## Ba2SrO3 in P-3m1, no. 164, at a pressure of 3 GPa
TPSS results
calculated direct gap Eg,dir: 2.507 eV

## clinopyroxene MgGeO3 in C2/c, +4.5% uniaxial strain along [001]
revPBE results
calculated direct gap Eg,dir: 2.533 eV
experimental value: unstrained MgGeO3 (Pbca): optical gap 5.68 eV (polycrystal, 295 K, diffuse reflectance)

## β-Si3N4, at a pressure of 10 GPa
HSE06@PBE results
calculated direct gap Eg,dir: 6.198 eV
experimental value: Si3N4 (γ, spinel, Fd-3m) at ambient pressure: band gap 5.05 eV (direct)

## Li7VO6 in R3, no. 146
GGA-PBE results
calculated direct gap Eg,dir: 1.835 eV

## MgTiO3 in C2/m, no. 12, +1% biaxial strain parallel to (001)
GGA-PBE results
calculated direct gap Eg,dir: 2.869 eV
experimental value: unstrained MgTiO3 (R-3): band gap 3.7 eV (298 K)

## AlB5N6 in Cm, no. 8, -3.6% biaxial strain parallel to (100)
GLLB-SC results
calculated direct gap Eg,dir: 7.921 eV

## MgHg2ZnSe4 in Pmm2, no. 25, at the lattice parameters of MgHg2ZnS4
HSE06@PBE results
calculated direct gap Eg,dir: 1.335 eV

## WSe2, sheet, +2% biaxial strain in its plane
HSE06@PBE results
calculated direct gap Eg,dir: 1.782 eV

## BiLuO3 in P3m1
PBE+D3(BJ) results
calculated direct gap Eg,dir: 1.990 eV

## Al2PAs in P3m1, no. 156
GW (G₀W₀@LDA) results
calculated direct gap Eg,dir: 2.437 eV

## SnCdGe2N4 in Cm, no. 8
r2SCAN+D3(BJ) results
calculated direct gap Eg,dir: 0.989 eV

## SnGeC14 in P-4m2
HSE results
calculated direct gap Eg,dir: 2.903 eV

## InGa2AlO6 in R3
HSE06@PBE results
calculated direct gap Eg,dir: 4.100 eV

## In6P5As in Pm, +1% biaxial strain in the (001) plane
HSE results
calculated direct gap Eg,dir: 1.172 eV

## NaAg2Br2I in P3m1, no. 156, +3% biaxial strain parallel to (11-20)
HSE06@PBE results
calculated direct gap Eg,dir: 2.313 eV

## HfTiO4 in Pmn2_1, no. 31, uniaxially strained by -3% along [010]
GGA-PBEsol results
calculated direct gap Eg,dir: 3.842 eV